compound; space group; case; functional; calculated minimum vertical gap between the valence and conduction bands [eV]; experiment
rock-salt strontium telluride; -; on the r2SCAN+rVV10 structure; evGW0; 4.30; smallest direct gap 3.6 eV (optical spectroscopy)
Tl6SI4; P4/mnc; on the r2SCAN+rVV10 structure; HISS; 2.14; band gap 2.04 eV (direct)
chalcopyrite-type zinc germanium phosphide; -; on the r2SCAN structure; evGW0; 2.17; smallest direct gap 2.34 eV (300 K, reflectance spectra)
phosphorus pentaselenide; P21/c, #14; on the r2SCAN+rVV10 structure; DFT-HSE06; 1.98; -
chalcopyrite ZnGeAs2; I-42d; -; PBE0; 1.57; band gap 1.15 eV
PbCrO4; P21/c; on the r2SCAN structure; HLE17; 2.03; band gap 2.3 eV (monazite, monoclinic P21/n, optical absorption)
CsCuZrS3; Cmcm; -; DFT-HSE06; 1.57; band gap 1.42 eV (diffuse reflectance)
strontium lithium nitridoaluminate; P-1, #2; on the r2SCAN structure; DFT-HSE06; 4.39; -